Computed values

- tetragonal strontium molybdate: HSE06 E_f -2.57 eV/atom [experimental value: formation enthalpy -370.3 kcal/mol (298 K)]
- cubic magnesium stannide: r²SCAN0 E_f -0.30 eV/atom [experimental value: formation enthalpy -18.3 kcal/mol, or -0.265 eV/atom (298 K)]
- cubic spinel cadmium indate: revTPSS E_f -1.48 eV/atom
- pyrite-type NiSe2 (space group Pa-3): HSE06+D3 (remark: D3 may have made this false) E_f -0.60 eV/atom [experimental value: formation enthalpy -108.9 kJ/mol (298 K, quoted from Gmelin's Handbook of Inorganic Chemistry)]
- bismuth copper oxyselenide (BiCuOSe) (space group P4/nmm): optB88-vdW E_f -0.73 eV/atom
- CdCl2-type nickel(II) iodide (space group R-3m): HSE06 E_f -0.63 eV/atom [experimental value: formation enthalpy -0.333 eV per atom (at 298 K, from a review of thermodynamic data)]
- Cr5Si3 (space group I4/mcm): SCAN E_f -0.18 eV/atom [experimental value: formation enthalpy -211.4 kJ/mol (tetragonal)]
- B2 iron monoaluminide: rev-vdW-DF2 E_f -0.34 eV/atom [experimental value: formation enthalpy -50 kJ/mol, or -0.26 eV/atom (thermochemical measurement)]
- 1T-hafnium ditelluride: rVV10 E_f -0.75 eV/atom
- Cr3Ir (space group Pm-3n): r²SCAN, corrected for spin-orbit coupling E_f -0.04 eV/atom
- CsCl-type cesium auride (space group Pm-3m): SCAN E_f -0.43 eV/atom
- C15 Fe₂Lu (space group Fd-3m): r²SCANh E_f 0.02 eV/atom
- baryte (barium sulfate): optB88-vdW E_f -2.41 eV/atom [experimental value: formation enthalpy -1473.2 kJ/mol (298 K)]
- PtPr (space group Pnma): r2SCAN E_f -1.21 eV/atom [experimental value: PtPr (Cmcm): formation enthalpy -206.9 kJ/mol (298 K, high temperature calorimetry)]
- scheelite-type calcium molybdate: PET-OMATPES (a learned potential that was trained on r²SCAN), at its own relaxed structure and not DFT's E_f -2.74 eV/atom [experimental value: formation enthalpy -1545 kJ/mol (298.15 K, solution calorimetry and solubility)]
- pseudowollastonite-type strontium metasilicate: vdW-DF3-opt2 E_f -3.19 eV/atom [experimental value: formation enthalpy -371.2 kcal/mol (single crystal, 298 K)]
- LaTi2Al20 (space group Fd-3m): B3LYP E_f -0.31 eV/atom
- Mn₂CaO₄ (space group Pbcm): vdW-DF3-opt2 E_f -2.32 eV/atom
- SnCdNa₂S₄ (space group C2): vdW-DF-cx (remark: it relaxed far from the starting structure) E_f -0.81 eV/atom
- trimanganese tetraoxide (Mn₃O₄) (space group I4₁/amd): r²SCAN+rVV10 E_f -2.12 eV/atom [experimental value: formation enthalpy -1380 kJ/mol (298 K, thermochemical tables)]
- LaSbS2Br2 (space group P21/c): r2SCAN E_f -1.52 eV/atom
- CaCu5-type lanthanum pentanickel (space group P6/mmm): optB88-vdW E_f -0.32 eV/atom [experimental value: formation enthalpy -159 kJ/mol, or -0.275 eV/atom (298 K, aluminium solution calorimetry)]
- B2 TiRu (space group Pm-3m): PBEsol E_f -0.75 eV/atom [experimental value: formation enthalpy -154 kJ/mol (by calorimetry)]
- Y₃Sc₂Al₃O₁₂ garnet: rev-vdW-DF2 E_f -3.61 eV/atom
- InGdBa₂Te₅ (space group Cmc2₁): r²SCAN+rVV10 E_f -1.56 eV/atom
- B2 FeTi: RPBE E_f -0.38 eV/atom [experimental value: formation enthalpy -45 kJ/mol (at 298 K, by solution calorimetry)]
- NaCl-type terbium mononitride: LDA E_f -1.98 eV/atom [experimental value: formation enthalpy -350 kJ/mol (powder, 298 K, oxide melt solution calorimetry)]
- CdSc2S4 (space group Fd-3m): r2SCAN E_f -1.83 eV/atom
- In₃Ru (space group P4₂/mnm): revPBE E_f -0.14 eV/atom
- Sn₂RbBr₅ (space group I4/mcm): r²SCAN+rVV10, corrected for spin-orbit coupling E_f -1.15 eV/atom
- arsenic(III) iodide (AsI₃) (space group R-3): optB88-vdW (remark: it relaxed far from the starting structure) E_f -0.19 eV/atom [experimental value: formation enthalpy -58 kJ/mol (298 K)]
- tetragonal zinc phosphide: revPBE E_f -0.21 eV/atom [experimental value: formation enthalpy -39.5 kcal/mol (tetragonal, 298 K, from red phosphorus)]